## Sc5Sb4S in I4/mmm
r2SCAN+rVV10 results
theoretical band gap: 0.00 eV

## PrAsTe in Pnma
DD-r2SCANH results
remark: 4f levels left out
theoretical band gap: 0.41 eV

## Al₂CS in P3̄m1
DFT-HSE06 results
theoretical band gap: 3.36 eV

## ordered In₀.₅Ga₁.₅O₃ in Cm
r2SCANh results
theoretical band gap: 3.56 eV
measured: In0.5Ga1.5O3 (alloy, monoclinic beta-Ga2O3 type (dominant), C2/m): band gap = 4.55 eV (film)

## sulvanite copper tantalum telluride
DFT-HSE06 results
theoretical band gap: 1.86 eV

## Sr(OH)Cl in P63mc
HSE06+D3 results
theoretical band gap: 6.73 eV

## ScSe₂ in C2/m
G0W0 with spin-orbit coupling results
theoretical band gap: 1.32 eV

## Sm₅Pt₂Te₂ in Cmcm
DFT-HSE06 results
remark: 4f levels left out
theoretical band gap: 0.00 eV

## BiRhS in P2₁3
DFT-HSE06 results
theoretical band gap: 0.94 eV

## Cu₂S₃ in Fdd2
an optimally tuned hybrid with spin-orbit coupling results
theoretical band gap: 1.70 eV

## chalcopyrite BeGeN₂
r2SCAN+U results
theoretical band gap: 3.79 eV
measured: BeGeN2 (Pmc21): band gap = 4.9 eV (powder, diffuse reflectance)

## YTa₃O₉ in P2₁/m
DFT-HSE06 results
theoretical band gap: 4.08 eV